Computed values

We ran AM05 on alpha-Li2IrO3 in C2/m and found that its spin magnetic moment of Ir is 0.00 Bohr magnetons. Measurements on Li2IrO3 (C2/m) find an ordered moment of 0.4 μB (for Ir, 5.9 K, neutron powder diffraction).

We ran revPBE on CaIrO3 in Cmcm and found that its spin magnetic moment of Ir is 0.37 Bohr magnetons.

We ran revPBE on BaIrO3 in Pm-3m and found that its spin magnetic moment of Ir is 0.00 Bohr magnetons.